Computed values

With HSE06 hybrid DFT, we obtain for scheelite-type lead tungsten oxide (+1% [001] uniaxial strain) an average volume per atom of 15 Å³/atom. When unstrained PbWO4 (I41/a) is measured, the volume is 15.28 Å³/atom (diffraction).